| crystal | symmetry | case | theory | remark | E_vac − E_VBM [eV] | expt. |
|---|---|---|---|---|---|---|
| InGaAlAs3 | P3m1 | (11-20) surface, 4.2 Å film | DFT-HSE06 | - | 5.77 | - |
| WMoS₃Te | Pm, monoclinic | atomically thin sheet, 2 layers | r2SCAN+rVV10 | doubtful | 6.03 | - |
| SnGe3 | P3m1 | (11-20) surface, 4.2 Å film, hydrogen-capped | DFT-PBEsol | - | 5.34 | - |
| GeSi2N4 | P21/m | (010) surface, 7.4 Å film | DFT-HSE06 | - | 6.66 | - |
| 2H-PbI₂ | - | atomically thin sheet, 3 layers | r2SCAN+D3(BJ) | - | 6.54 | - |
| zinc-blende SiSn | - | (110) slab, 8.5 Å film, hydrogen-capped | DFT-PBEsol | - | 4.55 | - |
| zinc-blende CdS | F-43m | (110) surface, 14.5 Å film | PBE+D3 | - | 6.00 | CdS (phase not stated): ionisation energy = 6.7 eV (single crystal, (110) face, 1x1 surface) |
| aluminum nitride AlN | - | (112̄0) slab, 7.8 Å film | DFT-HSE06 | - | 6.49 | AlN (P63mc): ionisation energy = 9.5 eV (air-exposed epitaxial film, unchanged after sputter and anneal, synchrotron ARUPS) |
| SiO₂ | C222₁, orthorhombic | (110) slab, 12.9 Å film | DFT-r2SCAN | - | 7.11 | SiO2 (amorphous): ionisation energy = 9.4 eV |
| cadmium antimonide CdSb₂ | Pna2₁, orthorhombic | (100) slab, 5.7 Å film | PBE+D3(BJ) | - | 4.47 | - |
| indium phosphide InP | - | (110) slab, 10.5 Å film | PBE+D3(BJ) | - | 5.27 | ionisation energy = 5.69 eV (zincblende, (110) face, 300 K, photoemission) |
| beta-TaNO | P2₁/c, monoclinic | (010) slab, 7.5 Å film | BLYP | - | 2.85 | - |
| β-Si₃N₄ | P6₃/m, hexagonal | (0001) slab, 4.4 Å film | DFT-PBE | - | 5.84 | - |
| tetragonal ZrO₂ | - | (100) slab, 7.2 Å film | DFT-r2SCAN | - | 6.15 | - |
| hafnium titanium sulfide Hf₂TiS₆ | C2/m, monoclinic | atomically thin sheet, 2 layers | rev-vdW-DF2 | - | 6.30 | - |
| rock-salt ZnO | - | (001) slab, 10.7 Å film | MS2 | - | 5.15 | ZnO (P63mc): ionisation energy = 7.92 eV |
| Ga₂TeSe | R3m, rhombohedral | atomically thin sheet, 3 layers | DFT-HSE06 | doubtful | 4.80 | - |
| Li2PdO2 | Immm | (010) surface, 5.7 Å film | DFT-PBEsol | - | 4.25 | - |
| tantalum oxide Ta₂O₅ | Cmmm, orthorhombic | (010) slab, 13.0 Å film | DFT-PBE | - | 5.53 | - |
| SnGeO₄ | Cmmm, orthorhombic | (100) slab, 9.7 Å film | WC | - | 7.66 | - |
| HfOTe | P3m1, trigonal | (112̄0) slab, 7.1 Å film | optB88-vdW | - | 5.77 | - |
| Ge₃Si | P6₃mc, hexagonal | (101̄0) slab, 3.4 Å film, hydrogen-capped | DFT-PBE | - | 4.87 | - |
| beta-Sn₃N₄ | - | (0001) slab, 6.9 Å film | DFT-PBEsol | - | 5.28 | Sn3N4 (Fd-3m): ionisation energy = 5.9 eV (film) |
| SiGe | Pmma, orthorhombic | (100) slab, 3.9 Å film, hydrogen-capped | HSEsol | - | 5.47 | - |
| 4H-ZnSe | - | (101̄0) slab, 10.4 Å film | HSE06@PBE | - | 6.25 | ZnSe (F-43m): ionisation energy = 6.7 eV (approximate) |
| Al₂PAs | R3m, rhombohedral | (112̄0) slab, 13.8 Å film | PW91 | - | 5.39 | - |
| SnGeS4 | - | sheet | LAK | - | 6.93 | - |
| Bi2NbVO8 | I-4m2 | (100) surface, 7.4 Å film | DFT-r2SCAN | - | 7.50 | - |
| Sn2GeSe6 | - | sheet | DFT (LDA) | - | 6.07 | - |
| SnPtS₂Se₂ | P2/m, monoclinic | atomically thin sheet, 1 layer | rev-vdW-DF2 | - | 6.15 | - |
| calcium zinc fluoride CaZnF₄ | Cmmm, orthorhombic | (010) slab, 14.1 Å film | DFT-PBEsol | - | 7.87 | - |
| Ga₂PSb | P3m1, trigonal | (112̄0) slab, 8.1 Å film | DFT-PBEsol | - | 4.97 | - |